Ca2SrBaP2O (I4mm), +1% uniaxial deformation along [001], cell otherwise fixed by r²SCAN -> calculated band gap 1.16 eV
Ba2SrMg (F-43m) by HISS+SOC -> calculated band gap 0.00 eV
CuNa$_{2}$RbO$_{2}$ (I4mm, #107) by LDA+U -> calculated band gap 1.79 eV
PbZn3S2Se2 (Pm) by HSE06 -> calculated band gap 1.81 eV
GaIn3As4 (P-3m1), +3% shear strain between [1-100] and [0001] by HSE06 -> calculated band gap 0.00 eV [measured: unstrained GaIn3As4 (alloy, F-43m): band gap = 0.57 eV (13 K, photoluminescence)]
Cu$_{4}$SrAs$_{2}$ (R-3m, #166) by WC -> calculated band gap 0.00 eV
half-Heusler NiScSb by PBEsol+DMFT -> calculated band gap 0.20 eV [measured: band gap = 0.38 eV (Arrhenius fit of resistivity)]
NbCa$_{3}$O$_{4}$ (P2/c, #13), on the lattice of Ca3VO4 by HSE06 (remark: doubtful: a missing or small moment may come from starting with too little spin, or none) -> calculated band gap 0.00 eV